According to PET-OMat-S (machine-learned potential), WCo2 (No. 227) has a volume of 12 Å³/atom.
At the r2SCAN meta-GGA level, BaHfSi3O9 (P-6c2) shows a volume of 14 Å³/atom. Measurements on it find a volume of 14.20 Å³/atom (diffraction).
At the rev-vdW-DF2 level, orthorhombic SiSe2 (Ibam) (+1% biaxial strain in the (100) plane) shows a volume of 28 Å³/atom. In experiments on unstrained SiSe2 (Ibam), the volume is 28.25 Å³/atom (diffraction).
According to EAM (force field), Fe2PtPdNi8 (No. 10) (under biaxial strain of +2% in the (001) plane) has a volume of 12 Å³/atom.